Q: What does DFT (LDA) give for Al2PAs [R3m] (remark: without LO-TO splitting)?
A: The highest phonon wavenumber at q = 0 (without LO–TO splitting) is 445 cm^-1.

Q: What does PET-OMat-S (machine-learned potential) give for HfTiN2 [P-6m2] (remark: without LO-TO splitting)?
A: The highest phonon wavenumber at q = 0 (without LO–TO splitting) is 659 cm^-1.

In the lab, unstrained GeO2 (rutile-type, P42/mnm) shows a highest zone-centre phonon of 873 cm⁻¹ (300 K, micro-Raman spectroscopy).
Task: estimate the DFT-PBEsol result for α-cristobalite germanium oxide [P41212] (under biaxial strain of +1.2% in the (001) plane) (remark: without LO-TO splitting).
Answer: highest phonon wavenumber at q = 0 (without LO–TO splitting) 909 cm^-1

Task: estimate the PBE+D3(BJ) result for PbSiP2 [P3m1] (remark: without LO-TO splitting).
Answer: highest phonon wavenumber at q = 0 (without LO–TO splitting) 526 cm^-1

When unstrained WSe2 (P63/mmc) is measured, the highest zone-centre phonon is 310 cm⁻¹ (resonant Raman scattering).
Q: What does PBE+D3(BJ) give for 2H-WSe2 [P63/mmc] (-2% biaxial strain in the (0001) plane) (remark: without LO-TO splitting)?
A: The highest phonon wavenumber at q = 0 (without LO–TO splitting) is 312 cm^-1.

Experimentally, unstrained AlSb (F-43m) has a highest zone-centre phonon of 319 cm⁻¹ (infrared reststrahlen reflectivity).
Task: estimate the DFT-PBEsol result for aluminium antimonide (AlSb) (under biaxial strain of +1.2% in the (111) plane) (remark: without LO-TO splitting).
Answer: highest phonon wavenumber at q = 0 (without LO–TO splitting) 309 cm^-1

Task: estimate the DFT-PBE result for Ga4P3As [Amm2] (under 3 GPa) (remark: without LO-TO splitting).
Answer: highest phonon wavenumber at q = 0 (without LO–TO splitting) 360 cm^-1

Task: estimate the rigid-ion Morse (force field) result for magnesium zinc oxide (Mg2ZnO3) [P-3m1] (-1% uniaxial strain parallel to [0001]) (remark: without LO-TO splitting).
Answer: highest phonon wavenumber at q = 0 (without LO–TO splitting) 719 cm^-1